Computed values

When Cs (Im-3m) is measured, the volume is 111.66 Å³/atom (78 K, diffraction). With HSE06+D3, we obtain for cesium-I a volume per atom of 110 Å³/atom.